Measurements on TiO2 (anatase, I41/amd) find a smallest direct gap of 3.98 eV (experiment quoted from earlier work). PBE0 gives TiO2 (P3121, No. 152) a computed smallest direct gap of 5.928 eV.